DFT results

Formula  Symmetry  Case  Functional  Remark  Result  lab value
NaGe₂N₃  No. 36  -  DD-r2SCANH with spin-orbit coupling  -  calculated E_gap 4.67 eV  -
gadolinium vanadium oxide (GdV₂O₄)  No. 62  -  DFT (r2SCAN)  -  magnetization M 0.00 μ_B/atom  -
aluminum tin oxide (Al₂SnO₅)  No. 63  interstitial Ni atom (Niᵢ)  the study of a defect (r2SCAN, against HSE06's band edges)  -  E_f(defect) at E_F = (E_V + E_C)/2 for the most favorable chemical potentials 1.01 eV; ΔE_f of the interstitial (E_F at mid-gap, μ of the pure element) 1.01 eV  -
cadmium titanium nitride (CdTi₄N₃)  No. 194  (10-12) slab  DFT (LDA)  -  electron work function 3.59 eV  -
alpha-titanium nitride bromide  -  -  r2SCAN+rVV10  -  mean atomic volume 18.2 Å³ per atom  volume = 18.26 Å³/atom (diffraction)
calcium scandium hydride (CaScH₅)  No. 15  -  G0W0 from r2SCAN  -  quasi-particle gap from single-shot GW 2.97 eV  -
CaPtIn₅ intermetallic  No. 123  -  DFT (r2SCAN)  -  modulus of rigidity 26 GPa; elastic modulus (E) 68 GPa  -
vanadium sulfide (VS₃)  No. 11  (101) slab  r2SCAN+D4  may be polar  surface energy 0.37 J/m2  -
rubidium strontium vanadium oxide (Rb₂SrV₄O₁₂)  No. 125  -  r2SCAN+U  -  modulus of rigidity 23 GPa; elastic modulus (E) 59 GPa  -
YSb₃Te₆  No. 160  -  r2SCAN+rVV10  -  mass density 6.12 g/cm³; energy relative to competing phases 15 meV/atom; cohesive energy 3.28 eV/atom  -
DyCuSn intermetallic  No. 186  -  DFT (r2SCAN)  -  modulus of rigidity 59 GPa; elastic modulus (E) 144 GPa  -
palladium gold boride (Pd₄AuB)  No. 15  (20-1) slab  DFT (r2SCAN)  -  r2SCAN molecular adsorption energy of H₂S -0.71 eV  -
VNi4Ge  C2/m  (13-1) surface, slab: large  DFT (r2SCAN)  -  sulfur adsorption energy calculated with the r²SCAN functional -2.44 eV  -
strontium iridium silicide (Sr₂IrSi)  No. 160  (0001) slab  the study of adsorption in the RPA (on RPBE's orbitals and structures)  -  ΔE_RPA(top − best non-top site) for CO 0.41 eV  -
tellurobismuthite (dibismuth tritelluride)  -  no spin  r2SCAN+D4  -  formation enthalpy -0.27 eV/atom  Bi2Te3 (R-3m): formation enthalpy = -77.4 kJ/mol (298 K)
Zn8Fe4(NO4)(PO4)7  P1  -  r2SCAN+U  the magnetic order is undecided  magnetization M 0.31 μ_B/atom  -
Ruddlesden-Popper dibarium stannate  -  -  DFT (r2SCAN)  -  ε_STH − ε_VBM 1.42 eV; energy gain upon hole self-trapping 0.44 eV; STH level depth on oxygen 1.42 eV  -
niobium selenide (Nb₃Se₄)  No. 176  -  DFT (r2SCAN)  -  elongation of the Wulff shape 1.27; degree of flatness of the equilibrium particle shape 1; percentage area of the main crystallographic form in the equilibrium habit 59 %; surface energy weighted by Wulff facet area fractions 0.67 J/m2; 5 nm particle formation energy -0.908 eV/atom; equilibrium crystal shape (ECS) sphericity Ψ 0.92  -
Cu₁₆InAl₁₅Se₂₄S₈  No. 1  -  HSEsol  -  formation enthalpy -0.84 eV/atom  -
Al₅As₃S₃  No. 8  -  HSE06+D3  -  mean atomic volume 21.5 Å³ per atom  -
strontium manganese titanium oxide (Sr₃MnTiO₇)  No. 63  -  r2SCAN+U  -  mass density 5.30 g/cm³; energy relative to competing phases -7 meV/atom  -
Ag₃NbTe₂Se₂  No. 35  -  r2SCAN+rVV10  -  magnetization M 0.00 μ_B/atom  -
Ca2Hf3O8  C2/m  -  DFT (r2SCAN)  -  electronic dielectric permittivity ε_el (r2SCAN meta-GGA) 3.60  -
La6IrO12  R-3  (0001) surface  HSE06, as a correction to r2SCAN+rVV10  -  HSE06 ionization potential 6.26 eV; HSE06 electron affinity of the most stable surface 4.00 eV  -
Ba₄OF₆  No. 137  -  PBE0  -  calculated E_gap 5.82 eV  -
scandium phosphide (ScP₅)  No. 11  -  optB86b-vdW  -  mean atomic volume 18.4 Å³ per atom  -
La4Te3S  R-3m  -  DFT (r2SCAN)  -  bulk elastic modulus 62 GPa  -
LaRu₂AsN  No. 63  -  DFT (r2SCAN)  -  mean atomic volume 16.2 Å³ per atom  -
lanthanum nickel arsenide (LaNiAs)  No. 194  (11-28) slab, no spin  DFT (r2SCAN)  -  electron work function 3.19 eV  -
BiSb₂Te₃  No. 164  -  hybrid DFT (HSE06)  -  mean atomic volume 34.0 Å³ per atom  -
hafnium palladium silicide (HfPd₅Si)  No. 123  -  DFT (r2SCAN)  -  hydrogen adsorption energy calculated with the r²SCAN functional -0.43 eV; oxygen adsorption energy calculated with the r²SCAN functional -0.01 eV; r2SCAN adsorption energy of H relative to that of O -0.42 eV  -
LiMn₃O(PO₄)₃  No. 11  -  r2SCAN+U  -  mass density 3.40 g/cm³; energy relative to competing phases 32 meV/atom  -